According to r2SCAN+rVV10, Cl (Pbca) (remark: doubtful: it relaxed to a cell whose proportions differ from the given one's by over 8%) has a cell volume per atom of 26.5 A^3/atom. As measured, Cl (Cmce) has a volume of 28.35 Å³/atom (100 K, diffraction).